With PBE+D3(BJ), we obtain for W3ReS4Se4 (P3m1) (+2% biaxial strain in the (0001) plane, other dimensions held) a density of electronic states g(E) within roughly 0.4 eV on either side of the Fermi level of 0.256 states/eV per atom, a strain energy per atom of 9.029 meV atom⁻¹ and a mean biaxial stress (tension positive) of 3.837 GPa.
Calculations on CuCdZnO3 (P3m1) with PBEsol yield a density of electronic states g(E) within roughly 0.4 eV on either side of the Fermi level of 0.416 states/eV per atom, a DOS spin polarization near E_F of -21.48 % and a largest local spin magnetic moment μ_spin of 0.385 Bohr magnetons.
Calculations on ilmenite-type TiMnO3 with PBEsol (remark: not the ground state) yield a net magnetization of 1.00 μB/atom.
With PBE, we obtain for Li2CuTeS3I (Cm) a longest Li bond length in the first coordination shell of 2.664 Å.
With SevenNet-l3i5 (machine-learned potential), we obtain for tungsten triselenide (P4/ncc) a formation energy from the elements of 0.03 eV/atom.
With PBEsol, we obtain for CdHgZn2Se4 (P3m1) (ordering with P3m1 symmetry, 30% of pairs unlike) a mean atomic volume of 25.4 Å³/atom.
In experiments on W (Im-3m), the shear modulus is 160 GPa (298 K, annealed), the Young's modulus is 410 GPa (bcc, 293 K), the C11 is 523.27 GPa (bcc, single crystal, 300 K, adiabatic) and the C12 is 203 GPa (cubic, single crystal, 298 K). Calculations on bcc tungsten with PBEsol yield a density of electronic states g(E) within roughly 0.2 eV on either side of the Fermi level of 0.460 states/eV per atom, a Fermi velocity averaged over the Fermi surface of 8.228 10⁵ m/s, an isotropic shear modulus μ (Hill approximation) of 158.6 GPa, a Young's modulus E in the Hill approximation of 409.1 GPa, an elastic stiffness constant C11 of 547.9 GPa and an elastic stiffness constant C12 of 212.5 GPa.
Calculations on SrNiIn4 (Cmcm) with PBE yield a formation energy from the elements of -0.31 eV/atom.
Calculations on GeSiO4 (P-421m) (+1% biaxial strain in the (001) plane) with rigid-ion Morse (force field) yield a mean atomic volume of 9.0 Å³/atom.
With PBE, we obtain for Cs5Cl3Br2 (Immm) a calculated lowest direct band-gap energy E_dir of 4.561 eV.
With LDA, we obtain for In4Ga4SSe7 (P3m1) (at 2 gigapascals) a harmonic mean of the directional hole effective masses of 0.136 mₑ.
With rSCAN, we obtain for a 2D sheet of gallium(II) sulfide a calculated lowest direct band-gap energy E_dir of 3.122 eV.
With PBEsol, we obtain for CdHgTe2 (P3m1) (biaxially strained by +1% in the (0001) plane) a strain along the (0001) plane normal of -0.751 %.
With HSE06@PBE, we obtain for CuPt-ordered GaAlAs2 a calculated lowest direct band-gap energy E_dir of 1.627 eV.
Experiment gives HfC (fcc metal sublattice, Fm-3m) a formation enthalpy of -208 kJ/mol, or -1.08 eV/atom (298 K). Calculations on hafnium carbide (P3m1) with PET-OMat-S (machine-learned potential) (remark: doubtful: it includes the strain energy of another functional's geometry) yield a formation energy from the elements of 0.36 eV/atom.
As measured, YTaO4 (M' monoclinic, P2/c) has a formation enthalpy of -2067 kJ/mol, or -3.571 eV/atom (powder, 298 K, oxide melt solution calorimetry with literature oxide enthalpies). With LDA, we obtain for yttrium tantalate (P-4m2) (remark: doubtful: it includes the strain energy of another functional's geometry) a formation energy from the elements of -3.58 eV/atom.
Experiment gives Gd2O3 (Ia-3) a volume of 15.70 Å³/atom (diffraction). Calculations on hexagonal gadolinium oxide with PBE yield a mean atomic volume of 14.5 Å³/atom.
With PET-MAD-S 1.6 (machine-learned potential), we obtain for VNbC2 (P4/mmm) a bulk modulus of 253 GPa.
Measurements on PdSe (P42/m) find a band gap of 0.2 eV (thermal gap). Calculations on palladium(II) selenide (P4_2/mmc) with PBEsol yield a calculated energy band gap of 0.00 eV.
With PET-OMat-S (machine-learned potential), we obtain for Fe2CoNi (R3m) a lowest optical phonon frequency at Γ (imaginary shown as negative) of 57.08 1/cm.
Calculations on InGa2AlSe6 (R3) (biaxially strained by +1.6% in the (0001) plane) with PBE (remark: doubtful) yield a density of electronic states g(E) within roughly 0.2 eV on either side of the Fermi level of 0.016 states/eV per atom.
With PBEsol, we obtain for Cs2Cu2TiSe4 (P4_2/mcm) (at 1.5 gigapascals) a volumetric strain of -4.027 %.
Calculations on FeCo3 (Pmm2) (biaxially strained by -1% in the (001) plane) with PBEsol yield a unit-cell edge length a of 2.442 Å, a unit cell dimension b of 4.007 Å, a cell length c of 4.308 Å, a D_calc of 9.162 g/cc, a mean distance to the closest neighbouring atom of 2.442 Å and a min. Co–1NN distance of 2.442 Å.
Calculations on GdPtSn2 (P4/mmm) with PBEsol yield a formation energy from the elements of -0.67 eV/atom.
Calculations on SnMoS2Se2 (P-6m2) (biaxially strained by +3% in the (0001) plane) with LDA (remark: without LO-TO splitting) yield a top zone-centre optical mode of 347 1/cm.
With PBE, we obtain for NbW3CrN5 (P3m1) (biaxially strained by -1% in the (0001) plane) a density of electronic states g(E) within roughly 0.2 eV on either side of the Fermi level of 0.576 states/eV per atom, a DOS spin polarization near E_F of 23.25 %, a strain energy per atom of 4.432 meV atom⁻¹ and a mean biaxial stress (tension positive) of -6.999 GPa.
Calculations on Ti2W3 (C2/m) with MACE-MPA-0 (machine-learned potential) yield an isotropic shear modulus μ (Hill approximation) of 72.12 GPa and a Young's modulus E in the Hill approximation of 194.1 GPa.
Calculations on WReS2Te2 (P-6m2) with MS2 yield a density of electronic states g(E) within roughly 0.2 eV on either side of the Fermi level of 0.374 states/eV per atom.
With PBEsol, we obtain for AlBN2 (P3m1) (biaxially strained by -3% in the (0001) plane) a lowest optical phonon frequency at Γ (imaginary shown as negative) of 141.1 1/cm.
When KC (I41/acd) is measured, the volume is 26.00 Å³/atom (diffraction). With PET-OMAD-S (machine-learned potential), we obtain for KC (I4_1/acd) a mean atomic volume of 25.5 Å³/atom.
Calculations on Hf2SiGeO8 (I-4) with HSE06@PBE yield a calculated energy band gap of 6.57 eV.
In experiments on Pb (Fm-3m), the volume is 30.33 Å³/atom (diffraction). Calculations on fcc lead with PET-OMAD-S (machine-learned potential) yield a mean atomic volume of 30.1 Å³/atom.